First-principles data

DFT (r2SCAN) predicts that AgCuHgGeS4 (I-4) has a volume of 21.4 Å³/atom. r²SCAN+rVV10 predicts that GaAlAsP (Pmm2) has a calculated band gap of 1.51 eV. DFT (r2SCAN) predicts that CaZnPb (P63mc) has a formation energy of -0.49 eV/atom. r²SCAN+U gives LiY5Mo2O12 (Cm, No. 8) a density of 5.47 g/cm³ and an energy above competing phases of 7 meV/atom. DFT (LDA) predicts that Nd4Mg3Co2 (P2/m, No. 10) (compare: elements) (remark: 4f levels left out) has a volume in LDA of 23.46 Å³ per atom and a formation energy in LDA of -0.108 eV per atom. DFT (r2SCAN) gives a (2 1 0)-oriented surface of Nb3V (Fm-3m, No. 225) a surface energy of 2.41 J/m2. DFT (r2SCAN) gives Sc3Ti5N8 (R-3m, No. 166) a shear modulus of 195 GPa and a Young's modulus of 469 GPa. r²SCAN+rVV10 gives K2SnTe3 (Cmce) a volume of 35.7 Å³/atom. Experiment gives it a volume of 36.01 Å³/atom (170 K, diffraction).